Computed values

Compound & Space group & System & measured & Theory & Remark & Result \\
\hline
Mn$_{4}$Co$_{3}$IrSi$_{4}$ & Pm, No. 6 & - & - & r2SCAN+rVV10 & doubtful: it includes the strain energy of another functional's geometry & energy relative to the composition-weighted average of MnCoSi and MnIrSi in their Pnma forms 9.570 meV/atom \\
ZrNb$_{3}$ & Cmmm, No. 65 & - & - & MACE-MPA-0 (machine-learned potential) & - & E$_{f}$ 0.04 eV per atom \\
LaYGeI$_{2}$ & R3m, No. 160 & 2D form, 2 monolayers & - & HSE & doubtful: the run may have ended in a false, metastable or unconverged electronic or spin state & calculated minimum direct band gap 0.502 eV \\
Cu$_{2}$CdTiS$_{4}$ & I$\bar{4}$2m, No. 121 & - & - & PBE0+D3(BJ) & - & calculated largest gap near E$_{F}$ 2.489 eV; calculated HOMO-LUMO gap 2.489 eV \\
Zn$_{2}$InAl$_{3}$O$_{8}$ & P1, No. 1 & $\mathrm{V_{O}}^{×}$ (site 5 of 8), 28-atom cell, chemical potentials of the pure elements & - & PBE+D3(BJ) & doubtful: it includes the strain energy of another functional's geometry & formation energy 4.25 eV \\
Pt$_{3}$Ni$_{5}$Si$_{8}$ & Cm, No. 8 & $\mathrm{V_{Ni}}^{×}$ (site 4 of 4), supercell size: 32 atoms & - & GGA-PBE & - & average outward breathing displacement of the defect's nearest neighbours -0.049 Å; maximum host-atom displacement 0.230 Å \\
SnGe & R-3m & (0001) surface, 21.2 Å film, hydrogen-capped & - & PBE+D3(BJ) & - & WF 4.49 eV \\
W$_{3}$S$_{4}$Se$_{2}$ & Cm, No. 8 & - & - & GGA-PBE & - & calculated minimum direct band gap 1.340 eV \\
NaCl-type lithium iodide(110) surface & - & t$_{film}$ = 10.6 Å & LiI (Fm-3m): ionisation energy = 7.3 eV (photoemission threshold) & GGA-PBE & - & valence band maximum below the vacuum level 5.79 eV \\
ferroelectric LiTaO3 & R3c & (11-20) surface, 5.2 Å film & - & HSE06@PBE & - & valence band maximum below the vacuum level 7.52 eV \\
Bi$_{2}$In$_{2}$As$_{3}$Br$_{3}$ & - & $\mathrm{V_{Br}}^{×}$ (site 1 of 3) in a sheet, supercell size: 20 atoms & - & rVV10 & doubtful & WF 5.35 eV \\
Al$_{4}$P$_{2}$AsSb(11$\bar{2}$0) surface & R3m, No. 160 & t$_{film}$ = 8.0 Å & - & PBE+D3(BJ) & - & EA 4.31 eV \\
gamma-tin difluoride(001) surface & P4$_{1}$2$_{1}$2, No. 92 & t$_{film}$ = 6.1 Å & - & r²SCAN & doubtful: it includes the strain energy of another functional's geometry & surface formation energy 0.48 J m-2 \\
Nb2CN & Pmmn & (001) surface, 12.5 Å film & - & PET-OMAD-S (machine-learned potential) & - & surface formation energy 2.01 J m-2 \\
PtPdGe$_{2}$(010) surface & P2$_{1}$/m, No. 11 & t$_{film}$ = 5.5 Å & - & GGA-PBEsol & - & density of states N(E) averaged over approximately E$_{F}$ ± 0.2 eV 0.464 states/eV per atom \\
LiTiO$_{2}$(100) surface & I4$_{1}$/amd, No. 141 & t$_{film}$ = 10.2 Å & - & GGA-PBE & - & WF 2.16 eV \\
RuRhAl$_{2}$ & P4/mmm, No. 123 & - & - & GGA-PBEsol & - & VRH shear modulus G 119.7 GPa; E$_{VRH}$ 302.9 GPa; elastic tensor component C$_{11}$ 374.8 GPa; elastic tensor component C$_{12}$ 128.3 GPa; elastic tensor component C$_{13}$ 142.4 GPa; elastic tensor component C$_{33}$ 358.9 GPa \\
Ni$_{3}$Sn$_{4}$ & C2/m, No. 12 & - & a = 12.214, b = 4.06, c = 5.219 Å (diffraction, on the paper's own axes), density = 8.65 g/cm³ (298 K) & LDA & - & lattice constant a 12.02 Å; length of lattice vector b 3.994 Å; lattice parameter c 5.140 Å; D$_{calc}$ 9.079 g/cm³; mean nearest-neighbor separation 2.548 Å; ∠(a, c) of the conventional cell 105.3 degrees \\
LaBiI$_{6}$ & - & $\mathrm{La_{Bi}}^{×}$ in a sheet, supercell size: 32 atoms & - & GGA-PBE & - & calculated largest gap near E$_{F}$ 3.077 eV; calculated HOMO-LUMO gap 3.077 eV \\
PtAuIn4 & R-3m & (11-20) surface, 9.3 Å film & - & GGA-PBEsol & - & WF 4.38 eV \\
BaAg2S2 & P-3m1 & (11-20) surface, 6.6 Å film & - & HSE06@PBE & - & calculated E$_{gap}$ 2.14 eV \\
Ge$_{2}$SbBiTe$_{5}$ & P3m1, No. 156 & $\mathrm{As_{Te}}$ (next to 3 Bi), 20% As doping & - & r²SCAN & - & calculated HOMO-LUMO gap 0.000 eV \\
WMoB$_{4}$ & P$\bar{6}$m2, No. 187 & vanadium-for-tungsten substitution, 25% V doping & - & GGA-PBE & - & density of states N(E) averaged over approximately E$_{F}$ ± 0.4 eV 0.311 states/eV per atom \\
AlNi & R$\bar{3}$m, No. 166 & - & - & GGA-PBEsol & - & density of states N(E) averaged over approximately E$_{F}$ ± 0.4 eV 0.503 states/eV per atom \\